DFT results

hexagonal Ti$_{4}$GaAlN$_{2}$ [P-6m2]
functional: WC
V/N: 12.9 Å³/atom

Ba3GeSe5 [I4/mcm]
functional: DFT (r2SCAN)
V/N: 31.1 Å³/atom

tetragonal ZnAl$_{2}$Se$_{4}$ [P-42m], -0.75% [110] uniaxial strain
functional: DFT (r2SCAN)
V/N: 23.8 Å³/atom
measured: unstrained ZnAl2Se4 (I-4): volume 23.58 Å³/atom (diffraction)

Cs2BaCl4 [I4/mmm]
functional: PBE0
V/N: 44.9 Å³/atom

cubic ScLaInSn [F-43m]
functional: DFT (r2SCAN)
V/N: 26.9 Å³/atom

Ca2Pd3Zn [R-3m]
functional: MACE-MPA-0 (machine-learned potential)
V/N: 19.3 Å³/atom

ferroelectric LiNbO$_{3}$, (11-20)-plane biaxial strain: +1%
functional: DFT (r2SCAN)
V/N: 10.7 Å³/atom
measured: unstrained LiNbO3 (R3c): volume 10.62 Å³/atom (300 K, diffraction)

monoclinic SnLa$_{2}$TiO$_{6}$ [P2$_{1}$/c]
functional: DFT (r2SCAN)
V/N: 14.4 Å³/atom

tetragonal RuIn$_{3}$ [P4$_{2}$/mnm], (110)-plane biaxial strain: +2%
functional: DFT (r2SCAN)
V/N: 23.1 Å³/atom

orthorhombic ZrGeO$_{4}$ [Cmmm], (010)-plane biaxial strain: -0.75%
functional: rigid-ion Morse (force field)
V/N: 10.9 Å³/atom
measured: unstrained ZrGeO4 (I41/a): volume 10.41 Å³/atom (diffraction)

orthorhombic TaTi$_{2}$W$_{2}$Mo [Amm2]
functional: GAM
V/N: 16.5 Å³/atom

2H-AgInO2 [P63/mmc]
functional: DFT (PBEsol)
V/N: 14.6 Å³/atom
measured: AgInO2 (R-3m): volume 14.63 Å³/atom (diffraction)